DFT results

- defect chalcopyrite zinc indium telluride: DD-RSH-CAM with spin-orbit coupling calculated energy gap 1.67 eV; vs lab value: band gap = 1.4 eV (indirect, photoconductivity)
- Li<sub>2</sub>CaSiS<sub>4</sub> [No. 121]: hybrid DFT (HSE06) calculated energy gap 3.70 eV
- PbMoSe<sub>3</sub> [No. 28]: r²SCAN+rVV10 calculated energy gap 0.63 eV
- BaGeO3 [P212121]: hybrid DFT (HSE06) calculated energy gap 5.50 eV
- niobium tetrabromide [No. 9]: hybrid DFT (HSE06) calculated energy gap 1.24 eV
- rubidium chromate [No. 12]: DFT (r2SCAN) calculated energy gap 3.29 eV
- BaRh<sub>2</sub>P<sub>2</sub> [No. 139]: DFT (PBE) calculated energy gap 0.00 eV; vs lab value: band gap = 0 eV (a metal, no gap)
- K<sub>2</sub>Ba<sub>5</sub>Sb<sub>4</sub> [No. 111]: hybrid DFT (HSE06) calculated energy gap 1.65 eV
- RbAcCdTe3 [Cmcm]: DFT (r2SCAN) calculated energy gap 2.07 eV
- LiNbWO<sub>6</sub> [No. 113]: hybrid DFT (HSE06) calculated energy gap 3.96 eV
- tetragonal SrHfO3 [I4/mcm]: G0W0 with spin-orbit coupling calculated energy gap 6.28 eV; vs lab value: SrHfO3 (cubic perovskite, Pm-3m): band gap = 6.1 eV
- TlScAlF<sub>7</sub> [No. 6]: r²SCAN+rVV10 calculated energy gap 4.84 eV
- NaLi<sub>2</sub>NbO<sub>4</sub> [No. 7]: hybrid DFT (HSE06) calculated energy gap 6.43 eV
- UMnC<sub>2</sub> [No. 62]: DFT (r2SCAN) calculated energy gap 0.00 eV
- TaVI<sub>6</sub> [No. 162]: hybrid DFT (HSE06) calculated energy gap 0.80 eV
- Pb<sub>4</sub>SeS<sub>3</sub> [No. 166]: hybrid DFT (HSE06) calculated energy gap 0.78 eV
- Na5Ag3F8 [R-3m]: hybrid DFT (HSE06) calculated energy gap 3.79 eV
- SnGe<sub>8</sub>Si [No. 8], non-spin-polarized: DFT (r2SCAN) calculated energy gap 0.26 eV
- KBaLaI<sub>6</sub> [No. 163]: DFT (r2SCAN) calculated energy gap 3.55 eV
- CsAcCdTe<sub>3</sub> [No. 63]: DFT (PBE) calculated energy gap 1.68 eV
- Li<sub>3</sub>LuBi<sub>2</sub> [No. 122]: DFT (r2SCAN) calculated energy gap 1.49 eV
- BiSeBr [Pnma]: vdW-DF3-opt2 calculated energy gap 1.44 eV; vs lab value: optical gap = 1.5 eV (light polarised E parallel to c)
- La<sub>2</sub>BiH<sub>3</sub> [No. 164]: DFT (r2SCAN) calculated energy gap 0.97 eV
- Ca(H2SO4)(SO4)·H2O [P-1]: evGW0 calculated energy gap 10.06 eV